Formula, Space group, Case, Method, Remark, Result, experimental value
SrNbNi2Ga2, No. 44, at 0.5 GPa, r²SCAN, -, density of states N(E) averaged over approximately E_F ± 0.2 eV 0.642 states/eV per atom, -
AlB5N6, No. 157, -, PBE, -, lattice parameter along the a axis 4.615 Å; lattice parameter c 4.328 Å; density 3.434 g/cm^3; ⟨d_NN⟩ 1.596 Å, -
Bi2Cd, No. 139, -, LDA, without LO-TO splitting, top zone-centre optical mode 108 cm⁻¹, -
rock-salt TiN, Fm-3m, -, PBEsol, -, average volume per atom 9.3 Å3/atom, volume = 9.51 Å³/atom (diffraction)
CdI2-type HfS2, -, -2.4% biaxial strain in the (0001) plane, PBE+D3(BJ), -, average volume per atom 20.7 Å3/atom, -
V3AlC2, No. 194, -, PBEsol, -, density of states N(E) averaged over approximately E_F ± 0.4 eV 0.497 states/eV per atom, -
ZrTe2, No. 164, -, PBE+D3(BJ), -, average volume per atom 28.4 Å3/atom, -
BaSrZr2O6, No. 38, "+4.5% biaxial strain in the (001) plane, other dimensions held", rigid-ion Morse (force field), doubtful, strain energy 67.75 meV atom⁻¹; mean in-plane stress σ_∥ (positive = tensile) 14.70 GPa, -
RuCo, No. 221, -, SCAN, doubtful, average volume per atom 12.4 Å3/atom, -
Ag3Sn4, No. 38, -, PET-MAD-S 1.6 (machine-learned potential), -, formation enthalpy 0.14 eV per atom, -
MnHg2O3, No. 59, -, r²SCAN, -, net magnetic moment μ 0.00 Bohr magnetons per atom, -
HfZrN2, P4/mmm, -, vdW-DF, -, K_0 236 GPa, -
Ga2SeS, No. 160, at 6 GPa, PET-OMat-S+D3(BJ) (machine-learned potential), -, average volume per atom 20.3 Å3/atom, -
Mn2PtNi5, No. 123, "-3% uniaxial strain along [100], other dimensions held", PET-OMat-S (machine-learned potential), -, strain energy 8.437 meV atom⁻¹; axial stress under uniaxial loading (tensile positive) -7.582 GPa, -
GaAl4As5, No. 8, -, optB88-vdW, -, theoretical minimum direct energy gap 1.787 eV, -
LaYGa2O6, No. 123, -, r²SCAN, -, elastic modulus C33 357.9 GPa; elastic modulus C44 112.5 GPa; polycrystalline Poisson's ratio ν (Hill average) 0.265; polycrystalline longitudinal elastic wave velocity v_l 7.226 km/s; transverse sound velocity v_t of the polycrystalline aggregate 4.085 km/s; Debye temperature Θ_D from the average sound velocity 603.0 K, -
FeB-type ZrSi, -, -, SevenNet-l3i5 (machine-learned potential), -, average volume per atom 17.9 Å3/atom, volume = 17.41 Å³/atom (diffraction)
La2Ni8AlGa, P-6m2, +2.25% shear strain between [1-100] and [0001], PBEsol, -, theoretical energy band gap 0.00 eV, -
MoSeS, No. 187, +0.75% biaxial strain in the (0001) plane, HSE06@PBE, -, theoretical minimum direct energy gap 1.943 eV, -
InGaAlN3, No. 156, -, PBE0, -, theoretical energy band gap 2.67 eV, -
AuMnC2O6, No. 148, -, LDA, -, formation enthalpy -1.27 eV per atom, -
HfW2TiO8, No. 65, -0.5% uniaxial strain along [001], SevenNet-l3i5 (machine-learned potential), doubtful: it relaxed to a cell whose proportions differ from the given one's by over 8%, average volume per atom 12.0 Å3/atom, -
GaS, F-43m, -, PBE+D3(BJ), -, density of states N(E) averaged over approximately E_F ± 0.2 eV 0.778 states/eV per atom; mean Fermi velocity ⟨v_F⟩ 3.774 10⁵ m/s; total energy with respect to the R-3m structure 461.5 meV atom⁻¹, -
Hf2SnSiO8, No. 6, -, PBEsol, -, electron effective mass 0.43 m₀, -